First-principles data

Calculations on NaHoF4 (I41/a) (gap: HSE06, wavelength: 589, thickness: 500) with an independent-particle absorption spectrum (r²SCAN, shifted to HSE06's gap) (remark: 4f levels left out) yield a calculated height of the onset of absorption above the band gap of 0.42 eV, a refractive index at 589 nm of 1.47 and a birefringence at 589 nm of 0.007. Measurements on NaHoF4 (hexagonal, P-6) find a refractive index of 1.51 (along c).

With an independent-particle absorption spectrum (r²SCAN, shifted to HSE06's gap), we obtain for Al3 As1 Si1 Te7 Zn2 (Pm) (gap: HSE06, wavelength: 193, thickness: 500) a calculated height of the onset of absorption above the band gap of 0.47 eV, a refractive index at 193 nm of 1.66 and a birefringence at 193 nm of 0.021.

Calculations on MgBeTi2V2O8 (Cmc21) with r²SCAN+U yield a calculated height of the onset of absorption above the band gap of 0.02 eV, a birefringence at 589 nm of 0.570 and a refractive index at 589 nm of 1.41.

Calculations on Ca2La2TaNbV2O12 (Pc) (gap: own, wavelength: 589, thickness: 30) with r²SCAN+U yield a calculated height of the onset of absorption above the band gap of 0.21 eV, a calculated Kane energy of the transition across the least direct gap of 0.01 eV, a refractive index at 589 nm of 2.15 and a birefringence at 589 nm of 0.273.

With an independent-particle absorption spectrum (r²SCAN, shifted to G0W0's gap), we obtain for tetragonal ZrOS (P4/nmm) (gap: G0W0, wavelength: 193, thickness: 500) a calculated height of the onset of absorption above the band gap of 0.77 eV, a refractive index at 193 nm of 2.73 and a birefringence at 193 nm of 0.287.

With an independent-particle absorption spectrum (r²SCAN, shifted to HSE06's gap), we obtain for K8 Se4 Te2 Zn1 (I-4) a calculated height of the onset of absorption above the band gap of 1.07 eV and a birefringence at 589 nm of 1.052.

With an independent-particle absorption spectrum (r²SCAN+rVV10, shifted to HSE06's gap), we obtain for Br4 Cl2 H8 Mg2 O8 Zn3 (P-1) a calculated height of the onset of absorption above the band gap of 0.38 eV and a birefringence at 589 nm of 1.117.

With an independent-particle absorption spectrum (r²SCAN, shifted to HSE06+D3's gap), we obtain for Ba1 Bi2 Li2 Na2 (R-3m) a calculated height of the onset of absorption above the band gap of 0.47 eV.

With an independent-particle absorption spectrum (r²SCAN+rVV10, shifted to HSE06's gap), we obtain for KBaPrTeS2 (Cmcm) (remark: 4f levels left out) a calculated height of the onset of absorption above the band gap of 0.77 eV, a birefringence at 589 nm of 0.186 and a refractive index at 589 nm of 2.66.

With an independent-particle absorption spectrum (r²SCAN, shifted to HSE06's gap), we obtain for LaMgZnNbN4 (I-4) a calculated height of the onset of absorption above the band gap of 0.60 eV, a birefringence at 589 nm of 0.073 and a refractive index at 589 nm of 2.71.

Calculations on Ga6Se5S4 (Pmmn) with an independent-particle absorption spectrum (r²SCAN, shifted to HSE06's gap) yield a calculated height of the onset of absorption above the band gap of 0.49 eV, a birefringence at 589 nm of 0.082 and a refractive index at 589 nm of 2.58.

Calculations on WS2 (tungsten disulfide) (P63/mmc) with an independent-particle absorption spectrum (r²SCAN, shifted to HSE06's gap) yield a calculated height of the onset of absorption above the band gap of 1.11 eV, a birefringence at 589 nm of 0.992 and a refractive index at 589 nm of 3.86. In the lab, it shows a size of the birefringence of 1.31 (roughly, optically negative, for light of 1,550 nm, by spectroscopic ellipsometry, on exfoliated multilayer flakes) and a refractive index of 3.75 (at 1550 nm, in the basal plane, spectroscopic ellipsometry).

Calculations on Mg1 O6 Ta1 V2 (P1) (gap: HSE06, wavelength: 633, thickness: 200) with an independent-particle absorption spectrum (r²SCAN+U, shifted to HSE06's gap) yield a calculated height of the onset of absorption above the band gap of 0.02 eV and a birefringence at 633 nm of 1.675.

With an independent-particle absorption spectrum (r²SCAN, shifted to HSE06's gap), we obtain for KUS3 (P63/mmc) a calculated height of the onset of absorption above the band gap of 0.21 eV, a birefringence at 589 nm of 0.539 and a refractive index at 589 nm of 3.15.